| Crystal | Symmetry | Case | Functional | Remark | Result | experiment |
|---|---|---|---|---|---|---|
| LiNbO3-type ZnGeO3 | R3c | - | DFT (r2SCAN) | - | cell parameter a 5.026 Å; unit cell dimension c 13.06 Å; calculated density 6.484 g/cm^3; avg. NN distance rNN 1.897 Å; shortest distance between zinc and a neighbouring atom 1.977 Å | - |
| LiGaS2 | #164 | -1.5% (0001) biaxial strain | GW (G0W0 from PBE) | - | computed Eg 2.4 eV | unstrained LiGaS2 (Pna21): band gap 4.15 eV |
| Hf2ZrSiO8 | Pm | on the lattice of Hf2ZrTiO8 | hybrid DFT (HSE06) | - | computed Eg 5.6 eV | - |
| Ti2W3 | Fmmm | -1.5% biaxial strain in the (010) plane | PBE+D3(BJ) | - | volume 15 Å3/atom | - |
| AuSi2Sb2 | #15 | - | DFT (r2SCAN) | - | N(E) within ~0.2 eV of EF 0.268 states/eV per atom | - |
| CoNi2GeSi2 | #6 | - | DFT (PBEsol) | - | volume 12 Å3/atom | - |
| TiMo2NbSi4 | Pmm2 | - | DFT (r2SCAN) | - | calculated density 6.197 g/cm^3; avg. NN distance rNN 2.596 Å; cell parameter a 3.133 Å; b 7.955 Å; unit cell dimension c 4.784 Å; average distance from the Mo site to its 12 nearest neighbors 2.775 Å | - |
| Hg2AuBi | #216 | - | r2SCAN+rVV10 | - | N(E) within ~0.2 eV of EF 0.519 states/eV per atom; average vF 8.153 10⁵ m/s | - |
| demicheleite-(Cl) (BiSCl) | - | -0.5% (001) biaxial strain | SevenNet-0+D3(BJ) (machine-learned potential) | - | volume 25 Å3/atom | unstrained BiSCl (Pnma): volume 25.79 Å³/atom (diffraction) |
| PdPt3 | #221 | - | DFT (PBEsol) | without LO-TO splitting | highest optical phonon frequency at Γ 211 cm⁻¹ | - |
| pyrochlore Ir2Pb2O7 | - | - | DFT (PBEsol) | - | cell parameter a 10.27 Å; calculated density 11.18 g/cm^3; avg. NN distance rNN 2.053 Å; d_min(Pb–first shell) 2.223 Å; d_max from Pb to its first coordination shell 2.223 Å | - |
| CsRbO | #216 | -1.5% (001) biaxial strain | DFT (r2SCAN) | - | E_strained − E_unstrained 3.170 meV per atom; average in-plane stress (tensile positive) -1.132 GPa | - |
| Ta3Nb3Ga2 | #25 | - | MACE-MPA-0 (machine-learned potential) | - | B0 125 GPa | - |
| NbZr2O6 | #71 | -2.4% (001) biaxial strain | DFT (PBE) | - | d_max from O to its first coordination shell 2.531 Å; out-of-plane strain normal to (001) 2.334 % | - |
| In2YAl3N6 | #8 | +0.5% (001) biaxial strain | DFT (PBEsol) | - | d_max from Y to its first coordination shell 2.224 Å; out-of-plane strain normal to (001) -0.470 % | - |
| NbMoS3 | #11 | - | SCAN | - | N(E) within ~0.2 eV of EF 0.314 states/eV per atom | - |
| ZrGeSiO6 | #3 | - | mBJ | doubtful | hole effective mass mh* harmonically averaged over directions 3.930 m0 | - |
| WMo | #65 | +0.8% axial strain in the [001] direction | PET-OMat-S (machine-learned potential) | - | E_strained − E_unstrained 0.980 meV per atom; uniaxial tensile stress (negative in compression) 2.501 GPa | - |
| rock-salt PbTe | #225 | - | PBE0 | - | computed min. direct gap 1.716 eV | smallest direct gap 0.32 eV (rocksalt, 300 K, direct) |
| NiAs-type TiS | - | - | DFT (r2SCAN) | - | N(E) within ~0.2 eV of EF 0.547 states/eV per atom | - |
| GaAlSb2 | P3m1 | - | r2SCAN+D4 | - | B0 56 GPa | - |
| Sn5STe4 | I4/mmm | +0.75% uniaxial strain along [001] | DFT (PBE) | - | E_strained − E_unstrained 0.539 meV per atom; uniaxial tensile stress (negative in compression) 0.729 GPa | - |
| Al2PSb | P-4m2 | +1.2% shear strain between [110] and [001] | revPBE | - | computed Eg 0.7 eV | - |
| SnSi2O6 | #5 | +2% axial strain in the [001] direction | HSE06@PBE | - | computed Eg 5.2 eV | - |
| matlockite-type SrFBr | P4/nmm | +5.4% shear strain between [001] and [110] | DFT (PBEsol) | - | minimum optical phonon frequency ω_min at the Γ point (imaginary modes negative) 88.20 cm⁻¹; ε∞ (isotropic average) 3.331; isotropically averaged refractive index n(λ → ∞) 1.825 | unstrained SrFBr (P4/nmm): refractive index 1.711 (powder, at 589 nm, along c, grain immersion in white light) |
| Ni3Cu4 | #12 | +0.5% axial strain in the [010] direction | DFT (PBE) | - | maximum local spin moment 0.172 μ_B | - |
| Nb4C2PS | #187 | -1.2% (0001) biaxial strain | DFT-LDA | - | N(E) within ~0.2 eV of EF 0.429 states/eV per atom | - |
| Pb2SeTe | #115 | - | DFT (PBE) | - | volume 45 Å3/atom | - |
| BaSrZrSnO6 | #216 | +1.6% (001) biaxial strain | DFT (PBEsol) | - | calculated density 6.164 g/cm^3; avg. NN distance rNN 2.235 Å; d_min(O–first shell) 2.032 Å; d_max from O to its first coordination shell 2.097 Å; out-of-plane strain normal to (001) -0.859 % | - |
| hexagonal diamond Si | P63/mmc | - | SCC-DFTB (tight binding) | - | computed min. direct gap 1.256 eV | Si (diamond, Fd-3m): smallest direct gap 3.4 eV (approximate) |
| anti-CdCl2-type Cs2O | R-3m | +1% biaxial strain in the (0001) plane | DFT (PBEsol) | - | minimum optical phonon frequency ω_min at the Γ point (imaginary modes negative) 51.67 cm⁻¹; ε∞ (isotropic average) 4.615; isotropically averaged refractive index n(λ → ∞) 2.148 | - |
| AlBNP | #156 | +1% (0001) biaxial strain | PET-OMat-S (machine-learned potential) | - | volume 12 Å3/atom | - |